First-principles data

At the GGA-PBE level, tetragonal perovskite TiPbO3 (at 4 gigapascals) shows a theoretical band gap of 1.74 eV.
According to TPSS, trigonal Ga2ZnNi [P-3m1, #164] has a theoretical band gap of 0.00 eV.
According to GGA-PBE, alpha-AlNaO2 [R-3m, #166] (-1% [1-100] uniaxial strain) has a theoretical band gap of 4.77 eV.
According to HSE06@PBE, KYS2 [R-3m] (+1% uniaxial strain along [11-20]) has a theoretical band gap of 3.41 eV. Experiment gives KYS2 (R-3m) a band gap of 4.01 eV (doped, band edge in photoluminescence excitation).